crystal & symmetry & case & functional & V/N [Å^3/atom] & measured \\
\hline
Ti2WO6 & Pmn21 & - & r2SCAN+U & 13.0 & - \\
AgIn2AsS2 & I-4m2, no. 119 & - & r2SCAN+rVV10 & 25.5 & - \\
Ti2Ga2N & Cm, no. 8 & - & r2SCAN meta-GGA & 13.5 & - \\
Cu2RhO2F & P-1, no. 2 & - & r2SCAN+U & 11.9 & - \\
Y2Cu9O12 & P42/mmc, no. 131 & - & r2SCAN+U & 11.1 & - \\
Ti2RhCu2Ge2Si2 & Cmce, no. 64 & - & r2SCAN meta-GGA & 14.3 & - \\
GeS3 & I212121 & - & r2SCAN+rVV10 & 23.9 & - \\
TlFeO(CO3) & P63/m, no. 176 & - & r2SCAN+U & 14.7 & - \\
ZnNi3S4 & R-3m, no. 166 & - & r2SCAN+rVV10 & 14.4 & - \\
Ta3O4N & C2/m, no. 12 & - & r2SCAN meta-GGA & 12.2 & - \\
Zn2Al2PN5 & P21, no. 4 & - & r2SCAN+rVV10 & 10.4 & - \\
BaCuScTe3 & Cmcm & - & r2SCAN+rVV10 & 29.0 & - \\
As2O5 & C2/c & - & r2SCAN+U & 11.4 & As2O5 (P212121): volume = 12.07 Å³/atom (diffraction) \\
Sm2Cu3O6 & C2/m, no. 12 & - & r2SCAN+U & 12.1 & - \\
CsMn4NCl6 & F-43m & - & r2SCAN+U+rVV10 & 24.4 & - \\
Sc8O11 & P212121 & no spin & r2SCAN meta-GGA & 12.5 & - \\
BaHfSnTe5 & C2/m, no. 12 & - & r2SCAN meta-GGA & 38.4 & - \\
Nb5N4 & R-3m, no. 166 & - & r2SCAN meta-GGA & 11.7 & - \\
Ti2S3 & Pbcn & no spin & r2SCAN+rVV10 & 17.6 & - \\
KTiCd5 & P1, no. 1 & - & r2SCAN meta-GGA & 25.1 & - \\
In2GeSe5 & Pnma, no. 62 & - & r2SCAN+rVV10 & 28.8 & - \\
CaFeIn3O4 & Pmmn, no. 59 & - & r2SCAN meta-GGA & 14.7 & - \\
CsYMo2O8 & Pccm, no. 49 & - & r2SCAN+rVV10 & 15.7 & - \\
GdIn2O4 & R3m & - & r2SCAN meta-GGA & 15.2 & - \\